Calculated properties

When KICl (No. 8) is calculated with HISS, the calculated energy gap is 3.47 eV.

We ran r2SCAN+rVV10 on copper bismuth titanium sulfide (CuBiTiS4) (No. 74) and found that its V/N is 20.6 Å³/atom.

When Sc2SbBi (No. 194) (at 1 GPa) is calculated with vdW-DF3-opt1, the electronic density of states near the Fermi level (within about 0.2 eV) is 0.231 states/eV per atom.

We ran vdW-DF3-opt2 on zinc thioaluminate (ZnAl2S4) (No. 166) and found that its wavenumber of the lowest-lying optical phonon at the Brillouin zone centre (negative if imaginary) is 54.28 cm-1.

When AgGa3As2Se2 (No. 115) (+2.4% biaxial strain in the (110) plane, other dimensions held) is calculated with PET-MAD-S 1.6+D3(BJ) (machine-learned potential) (remark: without LO-TO splitting), the highest-frequency Γ mode without LO–TO splitting is 263 cm-1.

When intermetallic ScZrRuPt (No. 119) is calculated with DFT (r2SCAN), the V/N is 17.5 Å³/atom.

We ran hybrid DFT (HSE06) on Gd2O2Se (P-3m1) and found that its V/N is 18.0 Å³/atom. Experiment gives it a volume of 17.81 Å³/atom (diffraction).

We ran DFT-PBEsol on Cd3MgSe3Te (P3m1) and found that its θD from elastic constants is 178.7 K.

When AcScTeO6 (No. 149) (+2% uniaxial strain along [0001], other dimensions held) is calculated with DFT-PBEsol, the calculated energy gap is 2.86 eV.

When K2AuBr2Cl2 (No. 65) is calculated with HSEsol, the maximum zone-centre vibrational frequency of the computational cell is 278.1 cm-1 and the mixing enthalpy with respect to P4/mmm K2AuBr4 and P4/mmm K2AuCl4 is -0.507 meV per atom.

We ran WC on intermetallic NiSn (No. 198) and found that its electronic density of states near the Fermi level (within about 0.2 eV) is 0.445 states/eV per atom.

We ran AM05 on niobium chromium carbide (Nb3CrC4) (No. 221) (-2% biaxial strain in the (001) plane) and found that its V/N is 10.3 Å³/atom.

When AgHTe (No. 11) (on the lattice of NaHTe) is calculated with DFT-PBEsol, the wavenumber of the lowest-lying optical phonon at the Brillouin zone centre (negative if imaginary) is 43.79 cm-1.

When silver copper indium sulfide (AgCuIn2S4) (No. 121) is calculated with HISS, the calculated direct band gap is 1.726 eV and the hole effective mass (harmonic mean over directions) is 0.440 m_0.

We ran DFT (r2SCAN) on lithium orthovanadate (Li3VO4) (No. 121) (remark: without LO-TO splitting) and found that its highest-frequency Γ mode without LO–TO splitting is 839 cm-1. In experiments on Li3VO4 (Pmn21), the highest zone-centre phonon is 884 cm⁻¹ (powder, infrared absorption).

We ran DFT-PBEsol on WMoGe2Si2 (No. 8) (remark: without LO-TO splitting) and found that its highest-frequency Γ mode without LO–TO splitting is 398 cm-1.

We ran HISS on GaTaO4 (Pnc2) and found that its calculated direct band gap is 6.071 eV.

We ran hybrid DFT (HSE06) on SnSbTe3 (P21/m) (remark: doubtful: it includes the strain energy of another functional's geometry) and found that its ΔHf is -0.15 eV atom⁻¹.

When magnesium lead tin sulfide (MgPb2Sn2S5) (No. 44) is calculated with MACE-MPA-0 (machine-learned potential), the wavenumber of the lowest-lying optical phonon at the Brillouin zone centre (negative if imaginary) is -116.1 cm-1.

When calcium gallium hydride (CaGaH5) (No. 4) (+1% biaxial strain in the (001) plane) is calculated with DFT (r2SCAN), the calculated energy gap is 2.90 eV.

When h-BN-type zinc oxide is calculated with OFR2, the V/N is 11.3 Å³/atom. As measured, ZnO (P63mc) has a volume of 11.90 Å³/atom (293 K, diffraction).

When barium arsenide (BaAs3) (No. 14) is calculated with rev-vdW-DF2, the V/N is 29.5 Å³/atom.

We ran rVV10 on AlSeF (No. 12) and found that its ΔHf is -1.95 eV atom⁻¹.

When magnesium zinc telluride (Mg4ZnTe5) (No. 119) is calculated with DFT-PBEsol, the C13 is 33.25 GPa, the C33 is 50.94 GPa, the C44 is 17.67 GPa, the Hill-averaged Poisson ratio is 0.346, the longitudinal sound speed in the polycrystalline material is 3.704 km s⁻¹ and the vt (polycrystal) is 1.796 km s⁻¹.